DFT results

Formula; Space group; Case; Functional; Remark; Result; observed
cubic HfMn2Nb; Fm-3m, No. 225; -; optB88-vdW; -; net magnetization 0.10 μB per atom; -
hexagonal Cu3Ni(11-20) surface; P-6m2, No. 187; 6.2 Å slab; LDA; -; WF 4.55 eV; -
orthorhombic Al10NbPt4Ta; Cmmm, No. 65; -; r²SCAN; -; heat of formation -0.66 eV/atom; -
GaAl5P3Sb3; Pmm2; Ge substituting for P (site 2 of 2), 1 in 6; HSE06; -; substitution energy E_sub 2.03 eV; -
tetragonal NiPt; I41/amd, No. 141; -; HSE06; -; theoretical VBM–CBM gap 0.00 eV; Pt0.5Ni0.5 (alloy, disordered fcc, Fm-3m): band gap = 0 eV (a metal, no gap)
BaPdIn; C2/m; (001) surface, 22.8 Å film; vdW-DF2; doubtful: it includes the strain energy of another functional's geometry; surface formation energy 0.40 J m-2; -
orthorhombic AuCaGaIn(110) surface; Cmc21, No. 36; 12.5 Å slab; MS1; doubtful: it includes the strain energy of another functional's geometry; surface formation energy 0.97 J m-2; -
orthorhombic Cu2RbS4V; Ama2, No. 40; substitutional K impurity at the Rb site, substituted fraction x = 1/4; DSH; -; "theoretical maximum bandgap in the neighbourhood of the Fermi energy 3.307 eV; theoretical HOMO-LUMO gap 3.307 eV"; undoped Cu2RbS4V (Ama2): band gap = 1.45 eV (optical measurement)
trigonal S7Se3Sn4Ti; P3m1, No. 156; substitutional P impurity at the Se site (site 1 of 3), dopant: P, 11.1%; r2SCAN+D3(BJ); -; "unit cell dimension a 3.663 Å; lattice constant c 29.53 Å; ⟨d_NN⟩ (dopant site, 3-fold coordination) 2.464 Å; ΔV/V (per-atom volumes) -1.271 %"; -
A15 SnTa3; -; substitutional Cr impurity at the Sn site, substituted fraction x = 1/8; r²SCAN; -; DOS within ~0.4 eV of E_F 0.891 states/eV per atom; -
triclinic BaBi2F12; P-1, No. 2; -; rVV10; -; lowest zone-centre optic mode frequency (negative when imaginary) 50.31 cm-1; -
tetragonal HfNbPd; P4/nmm, No. 129; -; r2SCAN+D3(BJ)-ATM+SOC; -; heat of formation -0.44 eV/atom; -
triclinic BrS5Sn3Te2Zr; P1, No. 1; pair arrangement: intermediate; PBEsol; -; DOS within ~0.4 eV of E_F 0.278 states/eV per atom; -
rhombohedral Cl6SnZr; R-3, No. 148; substitutional Al impurity at the Sn site, substituted fraction x = 1/4; r²SCAN; -; "theoretical maximum bandgap in the neighbourhood of the Fermi energy 2.699 eV; theoretical HOMO-LUMO gap 0.000 eV"; -
cubic MnNi3S4; P-43m, No. 215; -; PBEsol+DMFT; -; "largest long-lived d-shell local moment in the paramagnetic state 0.204 μ_B; largest equal-time local magnetic moment of any d shell 2.013 μ_B"; -
orthorhombic NbNiSi(001) surface; Pnma, No. 62; 10.5 Å slab; PET-OMat-S (machine-learned potential); -; surface formation energy 2.54 J m-2; -